Y2N [R-3m] / phonons alone in r2SCAN, at 300 K / electron MFP at 300 K (r²SCAN, incl. SOC correction if any) 3.8 nm / phonon-limited electrical resistivity at 300 K (r2SCAN, including any spin-orbit correction) 45.94 micro-ohm cm
CaAg4Al8Si [P4mm] / phonons alone in r2SCAN, at 300 K / electron MFP at 300 K (r²SCAN, incl. SOC correction if any) 11.2 nm / phonon-limited electrical resistivity at 300 K (r2SCAN, including any spin-orbit correction) 16.66 micro-ohm cm
ScTi4C4O [P4/nmm] / phonons alone in r2SCAN, at 300 K / electron MFP at 300 K (r²SCAN, incl. SOC correction if any) 6.7 nm / ρph(300 K) 34.88 micro-ohm cm
Nb5S4 [I4/m] / phonons alone in r2SCAN, at 300 K / electron MFP at 300 K (r²SCAN, incl. SOC correction if any) 2.6 nm / phonon-limited electrical resistivity at 300 K (r2SCAN, including any spin-orbit correction) 101.77 micro-ohm cm
Ba5Pd4Cu4 [Immm] / phonons alone in r2SCAN, at 300 K / electron MFP at 300 K (r²SCAN, incl. SOC correction if any) 11.8 nm / ρph(300 K) 29.41 micro-ohm cm
Ti2CN [P4/mmm] / phonons alone in r2SCAN, at 300 K / electron MFP at 300 K (r²SCAN, incl. SOC correction if any) 6.7 nm / ρph(300 K) 15.39 micro-ohm cm
Sc3Ti4Ge2N10 [R-3m] / phonons alone in r2SCAN, at 300 K / electron MFP at 300 K (r²SCAN, incl. SOC correction if any) 4.6 nm / ρph(300 K) 41.05 micro-ohm cm
Pd3AuBi8 [R-3] / the Boltzmann equation for a metal (on r2SCAN's electron-phonon coupling, with PBEsol's spin-orbit correction) / electron MFP at 300 K (r²SCAN, incl. SOC correction if any) 4.7 nm / ρph(300 K) 79.89 micro-ohm cm / line resistivity at 8 nm linewidth and 300 K (square cross-section, r2SCAN with any spin-orbit coupling correction) 115.1 micro-ohm cm / τ_Drude (300 K, r2SCAN, SOC-corrected where applicable) 8.9 fs / maximum-to-minimum directional resistivity ratio from r2SCAN with any spin-orbit coupling correction 1.06 / phonon-limited resistivity at 300 K along the most conductive direction (r2SCAN, with any spin-orbit correction) 77.08 micro-ohm cm
Sc4AsSe3 [I4/mmm] / phonons alone in r2SCAN, at 300 K / electron MFP at 300 K (r²SCAN, incl. SOC correction if any) 5.6 nm / phonon-limited electrical resistivity at 300 K (r2SCAN, including any spin-orbit correction) 27.84 micro-ohm cm
Na2ScIn3Te6 [P-3m1] / the Boltzmann equation for a metal (on r2SCAN's electron-phonon coupling, with PBEsol's spin-orbit correction) / electron MFP at 300 K (r²SCAN, incl. SOC correction if any) 11.1 nm / phonon-limited electrical resistivity at 300 K (r2SCAN, including any spin-orbit correction) 62.44 micro-ohm cm / line resistivity at 8 nm linewidth and 300 K (square cross-section, r2SCAN with any spin-orbit coupling correction) 66.4 micro-ohm cm / τ_Drude (300 K, r2SCAN, SOC-corrected where applicable) 11.6 fs / maximum-to-minimum directional resistivity ratio 67.07 / phonon-limited electrical resistivity at 300 K in the lowest-resistivity direction 41.94 micro-ohm cm
Mo2Ga2C [P6_3/mmc] / phonons alone in r2SCAN, at 300 K / electron MFP at 300 K (r²SCAN, incl. SOC correction if any) 6.5 nm / ρph(300 K) 27.55 micro-ohm cm; vs measured: resistivity 52.5 μΩ cm (polycrystal, 295 K)
Na2Ca2N [R-3m] / phonons alone in r2SCAN, at 300 K / electron MFP at 300 K (r²SCAN, incl. SOC correction if any) 32.9 nm / phonon-limited electrical resistivity at 300 K (r2SCAN, including any spin-orbit correction) 6.49 micro-ohm cm